Experimentally, unstrained NbPt3 (P21/m) has a volume of 15.35 Å³/atom (diffraction). When NbPt3 (Pmmn, no. 59) (-0.5% (100) biaxial strain) is calculated with PET-MAD-S 1.6 (machine-learned potential), the average volume per atom is 16 Å³/atom. We ran MS0 on Ba2CoCuN (P4/mmm, no. 123) (keeping the Ba2CoAuN lattice) and found that its calculated band gap Eg is 0.0 eV. We ran DFT-HSE06 on WFe2Ni (P4/mmm, no. 123) (remark: doubtful) and found that its DOS near EF (about ±0.2 eV) is 0.438 states/eV per atom, its spin polarization around the Fermi energy is 2.40 % and its maximum local spin moment is 2.102 μB. In experiments on C14H8N2Se3 (Pca21) at ambient pressure, the volume is 12.67 Å³/atom (296 K, diffraction). We ran PET-OMat-S+D3(BJ) (machine-learned potential) on C14H8N2Se3 (Pca21, no. 29) (at 2 GPa) and found that its average volume per atom is 11 Å³/atom.